Calculated properties

| Formula | Symmetry | Case | Theory | Remark | Result | expt. |
|---|---|---|---|---|---|---|
| Cu1 O2 Sr1 | #63 | - | PW91 | - | mean density of states in a window of roughly ±0.2 eV centred on EF 0.170 states/eV per atom | - |
| Nb1 S4 Sn1 | #156 | - | PBE+D3(BJ) | - | mean density of states in a window of roughly ±0.2 eV centred on EF 0.376 states/eV per atom | - |
| TiSnTaS6 | - | sheet, +3.6% biaxial strain in its plane | LDA | - | mean density of states in a window of roughly ±0.2 eV centred on EF 0.221 states/eV per atom | - |
| CaZn2 | P6/mmm | -1% biaxial strain in the (0001) plane | r2SCAN | - | mean density of states in a window of roughly ±0.2 eV centred on EF 0.626 states/eV per atom; average vF 6.522 10⁵ m/s; average in-plane normal stress (+ tensile, − compressive) -0.737 GPa | - |
| In4 N5 Y1 | #139 | - | LDA | - | mean density of states in a window of roughly ±0.2 eV centred on EF 0.130 states/eV per atom | - |
| CaZn4Cu | Cmmm | - | WC | - | mean density of states in a window of roughly ±0.2 eV centred on EF 0.423 states/eV per atom | - |
| cubic perovskite BaBiO3 | - | - | r2SCAN | - | mean density of states in a window of roughly ±0.2 eV centred on EF 0.151 states/eV per atom | - |
| cubic Laves phase Au2Bi | - | at 1 GPa | PBE | - | mean density of states in a window of roughly ±0.2 eV centred on EF 0.228 states/eV per atom | - |
| Be4 Cd1 S4 Te1 | #160 | - | PBE | - | mean density of states in a window of roughly ±0.2 eV centred on EF 0.118 states/eV per atom | - |
| ordered Si0.5Ge0.5 | #119 | - | PBE | - | mean density of states in a window of roughly ±0.2 eV centred on EF 0.363 states/eV per atom | - |
| Ag3 Li3 Sn2 | #25 | - | PBE | doubtful | mean density of states in a window of roughly ±0.2 eV centred on EF 0.275 states/eV per atom | - |
| ErSi2 | P6/mmm | +2% uniaxial strain along [0001] | r2SCAN+D4 | doubtful | mean density of states in a window of roughly ±0.2 eV centred on EF 1.061 states/eV per atom; average vF 2.007 10⁵ m/s | - |
| B3 In3 Sc1 | #160 | +3% biaxial strain in the (0001) plane | PBE | - | mean density of states in a window of roughly ±0.2 eV centred on EF 0.385 states/eV per atom | - |
| rhombohedral NiS | - | - | PBEsol | - | mean density of states in a window of roughly ±0.2 eV centred on EF 0.516 states/eV per atom | - |
| MoTiN2 | R3m | - | PBE | - | mean density of states in a window of roughly ±0.2 eV centred on EF 0.549 states/eV per atom; average vF 2.379 10⁵ m/s | - |
| Ba2 Cu1 S3 | #174 | on the lattice of Ba2CuSe3 | PBEsol | - | mean density of states in a window of roughly ±0.2 eV centred on EF 0.736 states/eV per atom; electron spin polarization in an energy window around EF -48.16 %; largest atomic spin magnetic moment 0.337 μB | - |
| hexagonal close-packed Y | - | - | PBEsol | - | mean density of states in a window of roughly ±0.2 eV centred on EF 1.992 states/eV per atom; average vF 2.690 10⁵ m/s | - |
| CsCl-type MgLu | - | - | PBE | - | mean density of states in a window of roughly ±0.2 eV centred on EF 1.032 states/eV per atom; average vF 4.156 10⁵ m/s | - |
| B2 NiAl | #221 | - | LDA | - | mean density of states in a window of roughly ±0.2 eV centred on EF 0.397 states/eV per atom; average vF 7.195 10⁵ m/s | - |
| hcp Hf | #194 | - | LDA | - | mean density of states in a window of roughly ±0.2 eV centred on EF 0.837 states/eV per atom; average vF 3.824 10⁵ m/s | - |
| HfZr3Si4 | Pmmm | - | r2SCAN | - | mean density of states in a window of roughly ±0.2 eV centred on EF 0.418 states/eV per atom | - |
| Pb3 S1 Si1 | #156 | at 2 GPa | PBEsol | - | mean density of states in a window of roughly ±0.2 eV centred on EF 0.532 states/eV per atom | - |
| Mo1 S4 Zr1 | - | two-dimensional crystal | PBE | - | mean density of states in a window of roughly ±0.2 eV centred on EF 0.570 states/eV per atom | - |
| Co3 Ga3 Mn1 Pb1 | #146 | +1% biaxial strain in the (0001) plane | PW91 | doubtful | mean density of states in a window of roughly ±0.2 eV centred on EF 0.476 states/eV per atom; electron spin polarization in an energy window around EF -15.46 % | - |
| Bi1 Na1 | #123 | - | PBE | - | mean density of states in a window of roughly ±0.2 eV centred on EF 0.350 states/eV per atom; average vF 11.25 10⁵ m/s | - |
| Pd1 Pt1 Se2 | #160 | on the lattice of PdPtTe2 | r2SCAN+rVV10 | - | mean density of states in a window of roughly ±0.2 eV centred on EF 0.594 states/eV per atom; average vF 5.287 10⁵ m/s | - |
| Fe1 Pd1 | #166 | on the lattice of NiFe | WC | - | mean density of states in a window of roughly ±0.2 eV centred on EF 1.015 states/eV per atom; average vF 3.799 10⁵ m/s; electron spin polarization in an energy window around EF -1.62 %; largest atomic spin magnetic moment 2.448 μB | unstrained Fe1 Pd1 (P4/mmm): ordered moment = 3.01 μB (powder, for Fe, neutron diffraction at room temperature) |
| Hg3NF3 | Pm-3m | - | PBEsol | - | mean density of states in a window of roughly ±0.2 eV centred on EF 0.115 states/eV per atom | - |
| Co2 Ru1 Ta1 | #123 | +3% shear strain between [001] and [110] | LAK | - | mean density of states in a window of roughly ±0.2 eV centred on EF 0.844 states/eV per atom; average vF 3.369 10⁵ m/s; elastic strain energy 6.432 meV per atom; shear stress σs 5.207 GPa | - |
| S1 Sb2 Zn4 | #123 | - | WC | - | mean density of states in a window of roughly ±0.2 eV centred on EF 0.366 states/eV per atom | - |
| C1 Hf4 P3 | #47 | - | WC | - | mean density of states in a window of roughly ±0.2 eV centred on EF 0.371 states/eV per atom | - |
| Ba2SbI | P4/mmm | - | LDA+SOC | - | mean density of states in a window of roughly ±0.2 eV centred on EF 0.190 states/eV per atom | - |